DFT results

compound	symmetry	case	theory	atomic volume [Å³ per atom]	experiment
B11 TiAg	-	-0.8% biaxial strain in the (110) plane	EAM (force field)	17.6	unstrained TiAg (P4/mmm): volume 17.17 Å³/atom (diffraction)
Ga2AlSb3	I-4m2	-	GGA-PBEsol	28.8	-
K2AgTaS4	Fddd, orthorhombic	-	PET-MAD-S 1.6 (machine-learned potential)	27.9	volume 27.69 Å³/atom (diffraction)
high cristobalite (silica)	-	at 1.5 GPa	MACE-MPA-0 (machine-learned potential)	17.1	SiO2 (Fd-3m) at ambient pressure: volume 15.04 Å³/atom (diffraction)
CsSnI2Br	Imma	Imma order	SevenNet-0+D3(BJ) (machine-learned potential)	44.2	-
LuAlO3	R3c	-	LDA	9.8	-
Na6CSe	P-6m2, hexagonal	-	MACE-MPA-0 (machine-learned potential)	23.3	-
KAu4In6	P-6m2, hexagonal	-	PET-OMAD-S (machine-learned potential)	22.8	volume 22.70 Å³/atom (293 K, diffraction)
SnNCl	P3m1, trigonal	-1% uniaxial strain along [1-100]	PBE+D3(BJ)	18.5	-
PbCdSeTe	R3m, rhombohedral	-	GGA-PBE	29.1	-
NaAuRe2O8	I-4	-	GGA-PBEsol	13.7	-
Hf4ZrNbN6	P3m1, trigonal	-	r²SCAN	11.5	-